Calculated properties

crystal & symmetry & system & measured & method & remark & cell volume per atom [A^3/atom] \\
\hline
HfIr2NiGe2 & P-4m2 & - & - & PBEsol & - & 15.4 \\
RuCu3Al3 & R3m & - & - & PET-OMat-S (machine-learned potential) & - & 13.7 \\
HfCu6Sb & P4/mmm & - & - & r2SCAN & - & 14.2 \\
LiHgSeH & R-3m & - & - & PBEsol & - & 17.9 \\
Ti2WCr2Mo & C2/m & - & - & OFR2 & - & 14.9 \\
Ta2MoOs & Fm-3m & - & - & rSCAN & - & 16.2 \\
InVO4 & Cmcm & at 15 GPa & InVO4 (Cmcm) at ambient pressure: volume 13.53 Å³/atom (diffraction) & BLYP & - & 11.7 \\
indium selenobromide & P3m1 & - & - & rev-vdW-DF2 & - & 28.5 \\
Sn2HfF8 & C2/m & +0.75% equibiaxial strain in (001) & - & rev-vdW-DF2 & - & 17.1 \\
HfSnO4 & Pmn21 & +3% uniaxial strain parallel to [001] & - & LDA & - & 12.2 \\
YCd4 & Pmma & - & - & r2SCAN & - & 23.2 \\
Al4PAsSb2 & Cm & +1.5% uniaxial strain parallel to [001] & - & PBEsol & - & 25.4 \\
Au2CuSb4 & R-3m & - & - & HSE06 & - & 23.8 \\
K2CeAg2S4 & C2/m & -3% uniaxial strain parallel to [001] & - & PBEsol & - & 23.2 \\
La2NiO4 & I4/mmm & - & volume 13.61 Å³/atom (diffraction) & PBEsol & - & 13.0 \\
SnGe2SeTe2 & Immm & - & - & PET-OMat-S (machine-learned potential) & - & 27.4 \\
Nb4Zn3 & P6/mmm & - & - & PET-OMat-S (machine-learned potential) & - & 16.5 \\
Hf6Al2PN & C2/m & - & - & r2SCAN & - & 18.2 \\
MgTa2S4 & Imm2 & at 16 GPa & - & r2SCAN & - & 16.2 \\
Pd2Al & I4/mcm & - & - & PET-MAD-S 1.6 (machine-learned potential) & - & 14.8 \\
InAsS4 & I-4 & - & - & SCAN+rVV10 & - & 25.2 \\
Li3MgIr4Zn4 & Cm & - & - & r2SCAN+D3(BJ)-ATM+SOC & - & 13.5 \\
Hf5Fe4Cu & P4/mmm & - & - & PBEsol & - & 15.2 \\
Co3PtCu & R3m & - & - & SevenNet-0 (machine-learned potential) & - & 12.3 \\
Ag3Zn2F7 & I4/mmm & 16 GPa & - & CHGNet 0.3.0 (machine-learned potential) & - & 12.0 \\
HfCo2Ni2Ga3 & P-4m2 & - & - & PBEsol & - & 12.5 \\
InAl4BAs6 & P3m1 & - & - & PBEsol & - & 22.2 \\
dicobalt nitride & Pnnm & - & volume 9.52 Å³/atom (diffraction) & MACE-MPA-0 (machine-learned potential) & - & 9.1 \\
ScZn3AlO6 & R3m & -2.25% biaxial strain in the (11-20) plane & - & PBEsol & - & 10.9 \\
TaAl3 & Fm-3m & - & TaAl3 (I4/mmm): volume 15.75 Å³/atom (293 K, diffraction) & PBEsol & - & 16.1 \\
Cs2TeO2F4 & I4/mmm & 2 GPa & - & r2SCAN & doubtful: two programs disagree under PBEsol & 19.7 \\
AgF2H & R-3m & +1% equibiaxial strain in (0001) & - & rSCAN & - & 13.9 \\